DFT results

At the DFT-PBEsol level, ordered Si$_{0.5}$Ge$_{0.25}$Sn$_{0.25}$ (Pmm2) ((001) in-plane biaxial strain of +3%) shows a mean atomic volume of 25 Å³/atom. At the HSEsol level, a two-dimensional structure of ordered Hf$_{0.5}$Zr$_{0.5}$Se$_{2}$ (uniaxially strained in-plane by -1.2%, normal to a shortest lattice vector) shows an electron affinity χ of 5.0 eV. According to SCAN, a two-dimensional structure of Mo1 S1 Se3 Te2 W2 (biaxially strained in plane by -1.5%) (remark: doubtful) has an ionization energy of 5.0 eV. According to PBE+D3(BJ), Mo3 S7 Se1 Ti1 (P3m1) has a ΔH$_{f}$ of -1.0 eV per atom. At the DFT-PBEsol level, Ni2 Pt1 Si4 Ti1 (Pm) shows a density of electronic states g(E) within roughly 0.2 eV on either side of the Fermi level of 0.479 states/eV per atom. At the HSE06@PBE level, 8H-zinc sulphide (-1.5% uniaxial deformation along [0001]) shows a computed lowest direct bandgap of 3.167 eV. Experiment gives unstrained ZnS (8H, P63mc) a band gap of 3.83 eV. According to PBE0@PBE, hexagonal GeSb4Te7 (P-3m1) (remark: doubtful: the step to a band edge, which was taken from another method's bands, may not hold here) has a computed band gap of 0.7 eV. Experimentally, GeSb4Te7 (amorphous) has an optical gap of 0.5 eV (film, optical transmission). At the DFT-PBE level, Al1 As1 Co2 Gd2 (P4mm) shows a mean atomic volume of 19 Å³/atom. According to DFT (LDA), β′-AgZn (uniaxially strained by +2% along [111], zero transverse strain) has a density of electronic states g(E) within roughly 0.2 eV on either side of the Fermi level of 0.240 states/eV per atom, an average electron speed at the Fermi level of 14.65 10⁵ m/s, an elastic strain energy of 3.846 meV atom⁻¹ and a uniaxial stress (tension positive) of 4.235 GPa. At the DFT-PBE level, chalcopyrite cadmium tin arsenide shows a bulk modulus of 47 GPa. According to DFT-PBE, VMoTe2 (P-3m1) (on the lattice of VMoSe2) (remark: doubtful) has a mean nearest-neighbour (NN) spacing of 2.532 Å and an avg. NN distance at the Te site (6 neighbors) of 2.557 Å. According to DFT-PBE, AuFeV2O7 (C2) (+1% biaxial strain in the (001) plane) has a longest center-to-vertex distance in the V coordination polyhedron of 1.806 Å and an ε$_{⊥}$ (normal to the (001) plane) of -0.788 %. According to DFT (LDA), Hf1 Mo1 N2 (P4/mmm) has a mean atomic volume of 10 Å³/atom. According to optB86b-vdW, antiperovskite Ca$_{3}$SnO ((001) in-plane biaxial strain of -0.75%) has a mean atomic volume of 22 Å³/atom. In the lab, unstrained Ca3SnO (Pm-3m) shows a volume of 22.59 Å³/atom (diffraction). According to DFT-HSE06, Ba2 Ga1 S5 Y1 (Cmc2$_{1}$) ((010) in-plane biaxial strain of -0.5%) has a computed band gap of 2.7 eV. According to MACE-MPA-0 (machine-learned potential), C1 Hf3 Mo3 N5 (P3m1) (remark: without LO-TO splitting) has a highest optical phonon frequency at Γ of 529 cm-1. According to DFT-PBEsol, ordered Ta$_{0.5}$Nb$_{0.5}$C (P$\bar{6}$) has a mean atomic volume of 12 Å³/atom. According to DFT (LDA), ordered Hf$_{0.375}$Ti$_{0.625}$Si (Pmm2) (pressure: 20 GPa) has a density of electronic states g(E) within roughly 0.4 eV on either side of the Fermi level of 0.453 states/eV per atom. According to PET-OMat-S (machine-learned potential), Si4 Ti1 V1 (F222) ((100) in-plane biaxial strain of -2.4%) has a mean atomic volume of 13 Å³/atom. According to rev-vdW-DF2, As1 O4 P1 (Pnma) ((100) in-plane biaxial strain of -2%) has an electron band mass of 1.17 m0. At the LAK level, Pt1 Si4 Ti3 (Pm) (+2% uniaxial deformation along [001]) shows a density of electronic states g(E) within roughly 0.2 eV on either side of the Fermi level of 0.542 states/eV per atom. According to DFT-PBE, a two-dimensional structure of Ga3 Se1 Te2 (remark: doubtful) has an ionization energy of 5.2 eV. At the DFT-PBE level, Rb2PtS2 (Immm) (-3.6% uniaxial strain along [100], other dimensions held) shows a mean nearest-neighbour (NN) spacing of 2.773 Å, a min. Rb–1NN distance of 3.385 Å and a longest center-to-vertex distance in the Rb coordination polyhedron of 4.242 Å. At the rev-vdW-DF2 level, a two-dimensional structure of platinum monosulfide shows a density of electronic states g(E) within roughly 0.2 eV on either side of the Fermi level of 0.555 states/eV per atom. At the DFT-r2SCAN level, Cr1 Ga1 Mn2 N1 (P4/mmm) ((001) in-plane biaxial strain of -3%) shows a computed band gap of 0.0 eV. According to WC, ordered AlAs$_{0.5}$Sb$_{0.5}$ (R3m) has a hole effective mass m$_{h}$* harmonically averaged over directions of 0.194 m0, a modulus of rigidity (Hill average) of 33.50 GPa, an E$_{VRH}$ of 85.00 GPa, a second-order elastic constant C$_{11}$ of 110.5 GPa and a second-order elastic constant C$_{12}$ of 37.86 GPa. According to HSE06@PBE, F2 Ge2 O1 (C2/m) ((001) in-plane biaxial strain of -1%) has a computed lowest direct bandgap of 4.280 eV. According to rev-vdW-DF2, cubic diamond (carbon) has a modulus of rigidity (Hill average) of 519.6 GPa, an E$_{VRH}$ of 1111 GPa, a second-order elastic constant C$_{11}$ of 1048 GPa, a second-order elastic constant C$_{12}$ of 120.3 GPa and a second-order elastic constant C$_{44}$ of 560.6 GPa. Experiment gives it a shear modulus of 535.7 GPa (diamond), a Young's modulus of 1141 GPa (diamond, natural diamond), a C11 of 1080 GPa (diamond), a C12 of 125 GPa (cubic, single crystal) and a C44 of 576.8 GPa (diamond structure). According to GFN1-xTB (tight binding), ZrMoS4 (P-6m2) (+1.6% uniaxial strain along [0001], other dimensions held) (remark: doubtful: it relaxed to a cell whose proportions differ from the given one's by over 8%) has an elastic strain energy of 1.006 meV atom⁻¹ and a uniaxial stress (tension positive) of 1.053 GPa. At the SevenNet-l3i5 (machine-learned potential) level, Al4 Cd1 O8 Sn1 (C2/m) (remark: without LO-TO splitting) shows a highest optical phonon frequency at Γ of 661 cm-1. At the PBE+rVV10L level, C1 N3 Ta1 V2 W1 (P3m1) (remark: doubtful: it includes the strain energy of another functional's geometry) shows a ΔH$_{f}$ of -0.7 eV per atom. At the DFT-PBEsol level, Ag1 Sn1 (P$\bar{6}$m2) shows a crystal density of 8.794 g/cc, a mean nearest-neighbour (NN) spacing of 2.957 Å, a unit-cell edge length a of 3.308 Å, a length of lattice vector c of 4.515 Å and an avg. NN distance at the Sn site (12 neighbors) of 3.132 Å.